DFT results

Formula  Space group  Case  Theory  Remark  Result  lab value
RbFr3Te2O8  P-3m1  -  r2SCAN  -  electron effective mass m* 0.51 mₑ  -
BaSrAgGe3 (barium strontium silver germanide)  Fmmm  -  r2SCAN  -  volume-normalized absorption cross section of a small nanosphere in water (400–700 nm) 13 μm²/μm³; volume-normalized absorption cross section of a small nanosphere in water (700–1350 nm) 5.4 μm²/μm³  -
GaTbRb2Si4O12  C2/c  -  r2SCAN  -  volume per atom 15.3 Å³/atom  volume 15.33 Å³/atom (293 K, diffraction)
TiMoGe4  Cmmm  -  r2SCAN  -  magnitude of the Mo quadrupole coupling constant 0.781 MHz; highest zero-field quadrupole resonance frequency of the Mo nuclei 0.226 MHz  -
BaSrRu2Ge2 (barium strontium ruthenium germanide)  P4mm  -  r2SCAN  -  minimum Ru–Ge interatomic distance 2.48 Å; minimum Sr–Ru interatomic distance 3.14 Å; minimum Ba–Ru interatomic distance 3.30 Å  -
SrZnC (strontium zinc carbide)  C2/m  -  r2SCAN  -  orbital-resolved DOS at EF for Sr 4d (eV⁻¹ per Sr atom) 0.59; orbital-resolved DOS at EF for Zn 3d (eV⁻¹ per Zn atom) 0.008; orbital-resolved DOS at EF for C 2p (eV⁻¹ per C atom) 0.082  -
Cs4YF7 (cesium yttrium fluoride)  C2/m  -  r2SCAN  -  minimum Y–F interatomic distance 2.15 Å; minimum Cs–F interatomic distance 2.87 Å  -
CeMnSi2  Cmcm  -  r2SCAN  -  orbital-resolved DOS at EF for Ce 5d (eV⁻¹ per Ce atom) 0.36; orbital-resolved DOS at EF for Ce 4f (eV⁻¹ per Ce atom) 1.21; orbital-resolved DOS at EF for Mn 3d (eV⁻¹ per Mn atom) 0.66; orbital-resolved DOS at EF for Si 3p (eV⁻¹ per Si atom) 0.17  -
C8H18N12  P-1  -  HSE06  -  computed direct band gap 4.98 eV; computed SOC-corrected band gap 4.98 eV  -
MnFe3Sb2P6O24  P1  -  r2SCAN+U  -  Pugh's ductility index (B/G) 1.66; longitudinal speed of sound 5.07 km s⁻¹; speed of sound (transverse waves) 2.93 km s⁻¹; average elastic wave velocity vm 3.25 km s⁻¹; ΘD 410 K; lower limit of lattice thermal conductivity 1.1 W m⁻¹ K⁻¹  -
monoclinic SiAs  C2/m  -  GW (G0W0@r2SCAN)  -  computed direct band gap 1.90 eV; quasiparticle renormalization factor Z at the VBM 0.77; Z(CBM) 0.79; computed SOC-corrected band gap 1.75 eV; computed SOC-corrected minimum direct gap 1.89 eV  band gap 1.45 eV (powder, diffuse reflectance)
Sc4AuZnC2 (scandium gold zinc carbide)  P-6m2  -  r2SCAN  -  unscreened Drude plasma energy 3.12 eV; unscreened plasma energy (minimum over polarisation directions) 1.65 eV; lowest plasmon energy 12.40 eV; solar absorptivity of the opaque material 51 %; T_lum (film thickness 10 nm) 26 %; hyperbolic window width 0.05 eV  -
intermetallic CrPd14Au  P4/mmm  -  r2SCAN  -  enthalpy of formation -0.05 eV per atom  -
Rb3Ho2TmO6 (rubidium holmium thulium oxide)  C2/m  -  HSE06  4f levels left out  computed direct band gap 5.22 eV  -
La2RuGe3 (lanthanum ruthenium germanide)  Fmmm  -  r2SCAN  -  unscreened Drude plasma energy 2.41 eV; unscreened plasma energy (minimum over polarisation directions) 2.09 eV; lowest plasmon energy 13.52 eV; solar absorptivity of the opaque material 50 %; T_lum (film thickness 10 nm) 27 %; hyperbolic window width 0.00 eV  -
ScZrAu2Zn2  P-3m1  -  r2SCAN  -  net magnetic moment μ 0.14 Bohr magnetons per atom  -
Y2TaRu3  Cmmm  99Ru Mössbauer spectrum  r2SCAN  -  average isomer shift relative to Ru metal -0.12 mm/s  -
Ho6FeSb2 (holmium iron antimonide)  P-62m  -  r2SCAN+rVV10  -  EFG tensor eigenvalue Vzz for Fe -0.75 ×10²¹ V/m²; EFG asymmetry (Fe) 0.00; EFG tensor eigenvalue Vzz for Sb -2.10 ×10²¹ V/m²; EFG asymmetry (Sb) 0.00; magnitude of the Sb quadrupole coupling constant 27.6 MHz; highest zero-field quadrupole resonance frequency of the Sb nuclei 8.27 MHz  -
C40H32N2O4  P-1  -  r2SCAN+rVV10  -  hole mass mh at 7 degrees from [1−1−1] 2.2 mₑ; hole mass mh at 16 degrees from [1−11] 6.3 mₑ; hole mass mh at 13 degrees from [110] 39 mₑ  -
Ca2SrBN3  P4/mmm  -  r2SCAN  -  density ρ 3.31 g/cc  -
intermetallic CaIrZn4  Pmma  -  r2SCAN  -  orbital-resolved DOS at EF for Ca 3d (eV⁻¹ per Ca atom) 0.44; orbital-resolved DOS at EF for Ir 5d (eV⁻¹ per Ir atom) 0.38; orbital-resolved DOS at EF for Zn 3d (eV⁻¹ per Zn atom) 0.007  -
TiTaCu2Si4 (titanium tantalum copper silicide)  P4mm  -  r2SCAN  -  interband part of Im ε(ω) at a photon energy of 0.5 eV 24; interband part of Im ε(ω) at a photon energy of 0.75 eV 25; interband part of Im ε(ω) at a photon energy of 1 eV 26; interband part of Im ε(ω) at a photon energy of 1.25 eV 27; interband part of Im ε(ω) at a photon energy of 1.5 eV 25; interband part of Im ε(ω) at a photon energy of 2 eV 29  -
intermetallic SrLa5Ag6  Cmmm  -  r2SCAN  -  minimum La–Ag interatomic distance 3.25 Å; minimum Sr–Ag interatomic distance 3.36 Å  -
intermetallic NbFe4Cu  F-43m  -  r2SCAN+SOC  -  orbital magnetic moment of niobium with spins along the a axis -0.026 μ_B; orbital magnetic moment of iron with spins along the a axis 0.041 μ_B; orbital magnetic moment of copper with spins along the a axis -0.003 μ_B  -